Calculated properties

Task: estimate the r2SCAN+rVV10+SOC result for vanadium substituting for Nb in Nb2Ni9Cu (P4/mmm, No. 123) (1 in 8) (remark: doubtful: it includes the strain energy of another functional's geometry).
Answer: substitutional energy 0.2 eV

Q: What does r2SCAN give for Fr3Bi (Fm-3m, No. 225)?
A: The cell length a is 9.595 Å.

Task: estimate the r2SCAN result for neutral P on the Al site (site 5 of 6) in Al3N2P (Cm, No. 8) (36-atom cell).
Answer: largest displacement magnitude among host-lattice atoms 0.205 Å

Q: What does HSE06 give for SrPb2Te3 (P-3m1)?
A: The cell length a is 4.655 Å, the lattice parameter c is 11.43 Å, the mass per unit volume is 6.848 g/cm^3, the mean nearest-neighbor separation is 3.285 Å and the minimum distance between any two atoms is 3.272 Å.

Q: What does HSE06 give for SrCu3O4 (P4/mmm)?
A: The maximum site-projected spin moment is 0.758 μ_B.

Task: estimate the MACE-MPA-0 (machine-learned potential) result for ordered NiGe0.5Si0.5 (Pmc2_1, No. 26).
Answer: bulk modulus B 148 GPa

Task: estimate the PBEsol result for SnZnO2 (P-1, No. 2).
Answer: volume per atom 15 Å³ per atom

Task: estimate the PET-OMat-S (machine-learned potential) result for a neutral Pt vacancy (next to 4 Pd, 6 Pt and 2 Zn) in Pt5Pd2Zn (C2/m, No. 12) (32-atom cell, from the pure elements).
Answer: formation energy E_f 1.2 eV

Task: estimate the r2SCAN result for the (001) MgSnSi2O6 surface (C2/c, No. 15) (10.3 Å film).
Answer: calculated bandgap 3.3 eV

Task: estimate the SOGGA result for ZrTi3Au4In8 (I4/mmm, No. 139).
Answer: calculated bandgap 0.0 eV

In experiments on YbCu2Si2 (I4/mmm), the band gap is 0 eV (a metal, no gap).
Task: estimate the HSE06 result for YbCu2Si2 (I4/mmm, No. 139).
Answer: calculated bandgap 0.0 eV

Q: What does r2SCAN give for Cu substituting for Mg in BaCa2Mg (P4/mmm, No. 123) (1 in 8)?
A: The DOS within ~0.4 eV of E_F is 1.136 states/eV per atom.

Task: estimate the PBEsol+U result for Ba3ScFe2O9 (P-3m1, No. 164).
Answer: DOS within ~0.4 eV of E_F 0.552 states/eV per atom, spin polarisation in the vicinity of the Fermi level 22.59 % and maximum site-projected spin moment 3.758 μ_B

Task: estimate the HSE06 result for the (11-20) ordered BaSe0.5Te0.5 surface (R-3m, No. 166) (14.3 Å film).
Answer: electron affinity 2.1 eV

Q: What does PBEsol give for SrAgZn (P-62m)?
A: The DOS within ~0.4 eV of E_F is 0.614 states/eV per atom.

Q: What does r2SCAN+D3(BJ) give for Al substituting for Sn (site 1 of 4) in Sn4S3SeTe4 (P3m1, No. 156) (1 in 12)?
A: The cell length a is 3.865 Å, the lattice parameter c is 25.53 Å, the average nearest-neighbor distance at the 6-coordinate dopant site is 2.659 Å and the ΔV/V (per-atom volumes) is -1.264 %.